Computed values

formula; symmetry; case; method; remark; result; measured
Cr1 S2 Tl1; R3m; -; PW91; -; net magnetic moment 0.7 μB/atom; Cr1 S2 Tl1 (phase not stated): saturation moment per atom = 0.497 μB (powder, 3 K)
TaNbAs2P2; Cm; +2% uniaxial strain along [001]; SevenNet-0 (machine-learned potential); -; volume 18 Å³/atom; -
Hf1 N4 Ti2 Zr1; C2/m; -; r2SCAN+D3(BJ); -; density of states within about 0.2 eV of the Fermi level 0.388 states/eV per atom; -
Hg4SeTe3; R3m; -4.5% biaxial strain in the (0001) plane; Stillinger-Weber (force field); -; "energy relative to the unstrained cell 29.43 meV/atom; mean in-plane stress, positive in tension -3.122 GPa"; -
ordered AlP0.5As0.5; P3m1; +3% equibiaxial strain in (0001), other strain components zero; GFN1-xTB (tight binding); without LO-TO splitting; highest zone-center phonon frequency 362 cm-1; -
S2 Se1 Zn3; P3m1; +4.5% (0001) biaxial strain; optB88-vdW; -; computed smallest direct gap 1.265 eV; -
β-trisilicon tetranitride; -; -2.4% equibiaxial strain in (10-10), other strain components zero; HSE06@PBE; -; computed band gap 6.1 eV; unstrained Si3N4 (amorphous): band gap = 5.0 eV (298 K)
Hf1 N5 V2 Zr2; R-3m; -; DFT-PBE; -; density of states within about 0.2 eV of the Fermi level 0.507 states/eV per atom; -
Li5NbO5; C2/m; -; DFT-HSE06; -; computed band gap 4.7 eV; -
ordered Mg0.625Zn0.375S; R3m; under 5 GPa; DFT-PBE; -; volume 17 Å³/atom; -
monoclinic gallium sesquioxide; -; +1.5% (010) biaxial strain; HSE06@PBE; -; computed band gap 3.8 eV; unstrained Ga2O3 (C2/m): band gap = 4.9 eV (direct)
Cd1 Se1 Te1 Zn1; Pmm2; -; BLYP+D3; without LO-TO splitting; highest zone-center phonon frequency 191 cm-1; -
Y2Sc3Ga2N7; Imm2; -; PET-MAD-S 1.6+D3(BJ) (machine-learned potential); -; formation energy -1.6 eV/atom; -
HfS3; P21/m; -; PBE+D3(BJ); doubtful; static dielectric constant 11; -
Fe1 Ni1 O6 Sr2; P4/mmm; under +1.12% shear between [001] and [100]; DFT-PBE; doubtful; net magnetic moment 0.4 μB/atom; unstrained SrFe0.5Ni0.5O3 (alloy, Pm-3m): saturation moment per atom = 0.36 μB (5 K, SQUID magnetometry)
AgAlO2; P4/mmm; -; DFT (LDA); doubtful; density of states within about 0.2 eV of the Fermi level 0.142 states/eV per atom; -
ordered GaTe0.25Se0.75; P2/m; +3% (001) biaxial strain; r2SCAN+D3(BJ); -; "longest distance from Te to its first shell of neighbours 2.669 Å; strain normal to the (001) plane -1.724 %"; -
In2 S6 Zn3; P3m1; uniaxial strain ε = +0.75% along [1-100]; DFT-HSE06; -; computed smallest direct gap 0.840 eV; unstrained In2 S6 Zn3 (P3m1): band gap = 2.8 eV (optical absorption)
Ni1 Si2 Zr1; Pmm2; -; DFT-PBEsol; -; "density 5.795 g/cm³; mean distance to the nearest neighbour 2.436 Å; lattice constant a 3.737 Å; lattice constant b 12.77 Å; lattice constant c 4.949 Å; mean distance from the Zr site to its first shell of neighbours 2.889 Å"; -
Al4 As1 In4 P4 Sb3; R3m; +1% (0001) biaxial strain; PET-MAD-S 1.6 (machine-learned potential); -; lowest optical phonon at the zone centre (negative if imaginary) 42.24 cm⁻¹; -
GaBNSb; P3m1; -; DFT-r2SCAN; -; volume 15 Å³/atom; -
Sr3MnSi2O8; C2/c; -; PBE+U; -; largest spin moment on one atom 4.620 μB; -
Sn3N4; I-43d; -; DFT-PBEsol; -; volume 15 Å³/atom; -
MgCd3Sn2O6; P3m1; -; WC; -; formation energy -1.3 eV/atom; -
Hg1 Mg1 Se4 Zn2; Pmm2; -1% (001) biaxial strain; MACE-MPA-0 (machine-learned potential); -; volume 26 Å³/atom; -
Pb1 Sn1; Pm-3m; -; DFT-PBEsol; -; volume 28 Å³/atom; -
C1 Ge7; P3m1; under +1.5% shear between [0001] and [1-100]; MACE-MPA-0 (machine-learned potential); -; "energy relative to the unstrained cell 0.435 meV/atom; shear stress 0.450 GPa"; -
rocksalt potassium iodide; -; under 2 GPa; SCAN; -; volume 39 Å³/atom; KI (Fm-3m) at ambient pressure: volume = 43.78 Å³/atom (diffraction)
Nb1 Se5 W1; Pmn21; under 2.5 GPa; DFT-HSE06; -; computed band gap 0.0 eV; -
Ga5P3As2; Cm; -; r2SCAN+rVV10; -; computed smallest direct gap 1.748 eV; GaP0.6As0.4 (alloy, F-43m): smallest direct gap = 2.16 eV (polycrystal, 1e+17 carriers per cm³, 300 K, electroreflectance)
MgAgAs-type LuPtSb; -; -; PBE0; -; computed band gap 1.3 eV; -
Al1 As5 Ga6 N2; Cm; -; DFT-PBE; -; formation energy -0.2 eV/atom; -